Simulation summary

With PBE+U, we obtain for O8 Tl1 V1 W2 [Imma] a maximum site-projected spin moment of 1.860 μ_B.

With DFT-LDA, we obtain for Cd4MnS5 [R3m] (-3% biaxial strain in the (0001) plane, other dimensions held) a maximum site-projected spin moment of 3.849 μ_B and a strain energy per atom of 21.39 meV atom⁻¹.

With DFT (PBEsol), we obtain for LiFeS2O8 [C2/m] a maximum site-projected spin moment of 3.792 μ_B. Measurements on LiFeS2O8 (P21/c) find an ordered moment of 4.33 μB (for Fe, 1.85 K, neutron powder diffraction).

With DFT (PBE), we obtain for Ga1 Mo4 S4 Se4 [Cm] a maximum site-projected spin moment of 0.253 μ_B.